Calculated properties

When Zr3O5Se (No. 59) is calculated with r2SCAN+rVV10, the net spin moment is 0.00 μB per atom.

We ran DFT (r2SCAN) on MgO3(O2) (No. 25) and found that its net spin moment is 0.00 μB per atom.

When Cs2Cr2Cl5F (No. 5) is calculated with r2SCAN+U+rVV10, the net spin moment is 0.00 μB per atom.

When Eu2GaO4 (I4/mmm) is calculated with r2SCAN+rVV10 (remark: the magnetic order is undecided), the net spin moment is 1.86 μB per atom.

We ran DFT (r2SCAN) on NiZnGe (No. 64) and found that its net spin moment is 0.00 μB per atom.

When GeS2Br6F6 (No. 205) is calculated with r2SCAN+D4, the net spin moment is 0.00 μB per atom.

We ran DFT (PBE) on Sc2W7In (No. 129) and found that its net spin moment is 0.00 μB per atom.

When NbZn (No. 129) is calculated with DFT (r2SCAN), the net spin moment is 0.00 μB per atom.

When WMo3Si8 (No. 123) is calculated with DFT (r2SCAN), the net spin moment is 0.00 μB per atom.

When CuScSiSe4 (No. 82) is calculated with r2SCAN+rVV10, the net spin moment is 0.00 μB per atom.

We ran DFT (r2SCAN) on SiPN3 (No. 15) and found that its net spin moment is 0.00 μB per atom.

We ran DFT (r2SCAN) on Ni3Pb2Se2 shandite (remark: the magnetic order is undecided) and found that its net spin moment is 0.04 μB per atom.

When Na2B4O7 (P312) is calculated with DFT (PBE), the net spin moment is 0.00 μB per atom.

When CeGa2 (P6/mmm) is measured, the saturation moment per atom is 0.4667 μB. When CeGa2 (No. 191) is calculated with DFT (r2SCAN), the net spin moment is 0.35 μB per atom.

When BaAl2S4 (No. 66) is calculated with DFT (r2SCAN), the net spin moment is 0.00 μB per atom.

When Cs2CuAlP2 (No. 84) is calculated with hybrid DFT (HSE06), the net spin moment is 0.00 μB per atom.

When LiScZrO4 (No. 4) is calculated with DFT (r2SCAN), the net spin moment is 0.00 μB per atom.

We ran DFT (r2SCAN) on Na3Nb3O6(BO3)2 (No. 8) and found that its net spin moment is 0.00 μB per atom.

When Tl2CoF5 (No. 123) is calculated with r2SCAN+U, the net spin moment is 0.00 μB per atom.

When Na3Cu2(PO4)3 (C2/c) is calculated with DFT (r2SCAN), the net spin moment is 0.00 μB per atom.

We ran r2SCAN+U on MnF (No. 166) and found that its net spin moment is 0.00 μB per atom.

When Tl2BaHfTe4 (No. 121) is calculated with r2SCAN+rVV10, the net spin moment is 0.00 μB per atom.

We ran DFT (r2SCAN) on ScPdCuGa (No. 216) and found that its net spin moment is 0.00 μB per atom.

We ran DFT (r2SCAN) on BaPrFe2O6 (No. 139) (remark: 4f moments left out) and found that its net spin moment is 0.39 μB per atom.

When HfPtGa (No. 186) is calculated with DFT (r2SCAN), the net spin moment is 0.00 μB per atom.

We ran DFT (PBEsol) on LiLuF4 (No. 88) and found that its net spin moment is 0.00 μB per atom.

When Cs6Te2BrCl (P-3m1) is calculated with r2SCAN+rVV10, the net spin moment is 0.00 μB per atom.

When Cs3FeBr5 (No. 140) is calculated with r2SCAN+U (remark: the magnetic order is undecided), the net spin moment is 0.44 μB per atom.

We ran DFT (r2SCAN) on ZrNiH (No. 63) and found that its net spin moment is 0.00 μB per atom.

When K2AuP (No. 63) is calculated with r2SCAN+rVV10, the net spin moment is 0.00 μB per atom.

When Co3Rh4In (Im-3m) is calculated with DFT (r2SCAN), the net spin moment is 1.22 μB per atom.

We ran DFT (r2SCAN) on Ti2CdC (No. 194) and found that its net spin moment is 0.00 μB per atom.